With PBEsol, we obtain for GaSbSSe3 (P1) a volume of 27.2 Å³ per atom.

With PBEsol+DMFT, we obtain for hexagonal VTiS2Te2 (P-6m2, no. 187) a computed band gap of 0.00 eV.

Calculations on orthorhombic PdNiVTi5 (Pmm2, no. 25) (biaxial ε_∥ = +1.5%, (100) plane) with r²SCAN+SOC yield a density of states within about 0.2 eV of the Fermi level of 1.046 states/eV per atom, an energy relative to the unstrained cell of 5.489 meV/atom and a mean in-plane stress, positive in tension of 3.750 GPa.

Calculations on trigonal In4P3As (P3m1, no. 156) with PBEsol yield a computed smallest direct gap of 0.278 eV.

With r²SCAN-L, we obtain for Co2Zn2Si (P-3m1) a density of states within about 0.2 eV of the Fermi level of 0.590 states/eV per atom.

With MACE-MPA-0 (machine-learned potential), we obtain for orthorhombic In2ScLuN4 (Cmmm, no. 65) a formation energy of -0.83 eV per atom.

Calculations on tetragonal In5AlNi2Rh4 (I4/mmm, no. 139) with MACE-MPA-0 (machine-learned potential) yield a shear modulus (Hill average) of 45.49 GPa, a Young's modulus (Hill average) of 123.1 GPa, an elastic constant C11 of 218.5 GPa, an elastic constant C12 of 76.39 GPa, an elastic constant C13 of 125.7 GPa and an elastic constant C33 of 161.1 GPa.

With MACE-MPA-0+D3(BJ) (machine-learned potential), we obtain for H2InCl5 (P1) (remark: without LO-TO splitting) a highest zone-center phonon of 2539 cm⁻¹.

Calculations on SrCa3Rh6Mg2 (R3m) with PBEsol yield a shear modulus (Hill average) of 32.43 GPa, a Young's modulus (Hill average) of 87.57 GPa, a highest zone-centre vibration of the computed cell of 346.8 cm⁻¹, an energy of mixing from Ca2Rh3Mg and Sr2Rh3Mg in the R-3m structure of 4.408 meV/atom, a Poisson's ratio (Hill average) of 0.350 and a longitudinal speed of sound in a polycrystal of 4.638 km/s.

With HSE12, we obtain for tetragonal Cs2Sr2PBi (P4mm, no. 99) (biaxial ε_∥ = +1.5%, (100) plane) a computed band gap of 1.59 eV.

With r2SCAN, we obtain for trigonal K3HF2 (P-3m1, no. 164) (remark: doubtful) a hole mass (harmonic mean over directions) of 4.239 m_e.

Calculations on MnSc2O (R3m) with WC yield a magnetic moment of 0.65 μB per atom.

Calculations on trigonal Al2RhPt3Y2 (P3m1, no. 156) with r²SCAN+rVV10 yield a volume of 18.2 Å³ per atom.

With HSE06, we obtain for orthorhombic Zn3MgNa2Rb2As4 (Fmm2, no. 42) (P = 1.5 GPa) a lattice constant a of 8.470 Å, a lattice constant b of 8.526 Å, a lattice constant c of 16.05 Å, a density of 4.224 g/cm³, a mean distance to the nearest neighbour of 2.785 Å and a shortest distance from Na to its first shell of neighbours of 3.039 Å.

Calculations on orthorhombic LuYKF7 (Amm2, no. 38) with r2SCAN (remark: doubtful) yield a hole mass (harmonic mean over directions) of 6.915 m_e.

Calculations on monoclinic MgCd2SeTe2 (Cm, no. 8) with r2SCAN yield a density of 4.986 g/cm³, a mean distance to the nearest neighbour of 2.681 Å, a lattice constant a of 14.93 Å, a lattice constant b of 4.520 Å, a lattice constant c of 6.355 Å and a β of the conventional cell of 115.0 °.

Calculations on rutile GeO2 (P42/mnm, no. 136) ([110] axis strained uniaxially by +2%) with r2SCAN yield a volume of 9.5 Å³ per atom. In the lab, unstrained GeO2 (P42/mnm) shows a volume of 9.26 Å³/atom (diffraction).

Calculations on rhombohedral Hg2Mg3Te5 (R3m, no. 160) (P = 2 GPa) with r2SCAN (remark: without LO-TO splitting) yield a highest zone-center phonon of 286 cm⁻¹.

Calculations on tetragonal Zn5Se2Te3 (I-4m2, no. 119) with PET-OMAD-S (machine-learned potential) (remark: without LO-TO splitting) yield a highest zone-center phonon of 219 cm⁻¹.

Calculations on MgIn2SnO6 (R3) (+0.5% uniaxial strain along [1-100]) with SCAN0 yield a computed band gap of 4.51 eV.

With r²SCAN+SOC, we obtain for tetragonal AuIrY2C (P4/mmm, no. 123) a density of states within about 0.4 eV of the Fermi level of 0.322 states/eV per atom.

With PBEsol, we obtain for trigonal ZrTl2F6 (P-3m1, no. 164) (biaxial ε_∥ = +3%, (0001) plane) a computed band gap of 4.88 eV.

With HSE06, we obtain for cubic InMn4Nb (F-43m, no. 216) a formation energy of 0.09 eV per atom.

Calculations on tetragonal AlGaBeTe4 (I-4, no. 82) (+1.6% (001) biaxial strain, out-of-plane dimension fixed) with PET-MAD-S 1.6+D3(BJ) (machine-learned potential) yield an energy relative to the unstrained cell of 3.837 meV/atom and a mean in-plane stress, positive in tension of 1.301 GPa.

Calculations on hexagonal MgCsI3 (P63/mmc, no. 194) with HSE06 yield a lowest optical phonon at the zone centre (negative if imaginary) of 12.15 cm⁻¹.

With TASK, we obtain for Mg2Zn3O5 (I4/mmm) (+2% biaxial strain in the (001) plane) a computed band gap of 3.14 eV. Experiment gives Zn0.6Mg0.4O (alloy, wurtzite, P63mc) an optical gap of 4.35 eV (film, 298 K, direct-gap plot, excitonic edge, barrier layer, optical transmittance).

Calculations on tetragonal Ti2CuAs3 (P-4m2, no. 115) with r2SCAN yield a lattice constant a of 3.534 Å, a lattice constant c of 7.727 Å, a density of 6.608 g/cm³ and a mean distance to the nearest neighbour of 2.573 Å.

Calculations on cubic SrGeBr6 (Fm-3m, no. 225) with PBEsol yield a shear modulus (Hill average) of 5.17 GPa, a Young's modulus (Hill average) of 14.30 GPa, an elastic constant C11 of 51.56 GPa, an elastic constant C12 of 4.73 GPa and an elastic constant C44 of 0.43 GPa.

Calculations on orthorhombic PtPdGeSi (Pmc21, no. 26) with PBEsol yield a phonon-limited resistivity at 300 K of 19.5 μΩ cm.

With HISS+SOC, we obtain for orthorhombic CaCs2BrClI2 (Immm, no. 71) (remark: doubtful: it includes the strain energy of another functional's geometry) an energy of mixing from Cs2CaCl2I2 and Cs2CaBr2I2 in the I4/mmm structure of 0.417 meV/atom.

Calculations on tetragonal BeCdGe2Bi4 (I-4, no. 82) with PBEsol yield a lowest optical phonon at the zone centre (negative if imaginary) of 27.90 cm⁻¹.

Calculations on tetragonal Mg8Se5S3 (I4/mmm, no. 139) with PBEsol yield a volume of 19.2 Å³ per atom.